compound, symmetry, system, experimental value, method, theoretical energy band gap [eV]
Be3In, "P-6m2, hexagonal", -, -, revPBE, 0.00
InAlO3, "P63/mmc, hexagonal", -, -, GW (G0W0@PBE), 3.77
GeSi5, "P3m1, trigonal", -, -, hybrid DFT (HSE06), 1.16
paraelectric LiTaO3, -, -, "LiTaO3 (R3c): band gap 4.8 eV (powder, UV-vis diffuse reflectance)", DFT (r2SCAN), 3.79
RbCdGeAs2, "P-1, triclinic", -2.4% uniaxial strain parallel to [100], -, DFT (PBE), 0.73
W3MoSe4Te4, "P3m1, trigonal", -, -, DFT-LDA, 0.64
wurtzite InP, "P63mc, hexagonal", -, "InP (P63mc): band gap 1.42 eV (nanostructure, 300 K, photoluminescence)", DFT-LDA, 0.57
La2Ni2GaAs, "Imm2, orthorhombic", "biaxial ε∥ = +1.5%, (001) plane", -, WC, 0.00
ordered Zr0.5Ti0.5O2, "Pmma, orthorhombic", "biaxial ε∥ = -1.5%, (001) plane", "unstrained Zr0.5Ti0.5O2 (alloy, Pbcn): band gap 3.65 eV (diffuse reflectance at room temperature)", AM05, 2.17
BaSrTi2O6, "Fm-3m, cubic", -, "Ba0.5Sr0.5TiO3 (alloy, Pm-3m): optical gap 3.05 eV (film, spin-coated at 5500 rpm on Si, annealed at 850 C, Tauc plot from reflectance)", DFT (r2SCAN), 2.19
In2AsP, P-4m2, +1.2% biaxial strain in the (001) plane, -, DFT (PBEsol), 0.00
TiSe2, -, "sheet, -1.5% biaxial strain in its plane", -, DFT (r2SCAN), 0.00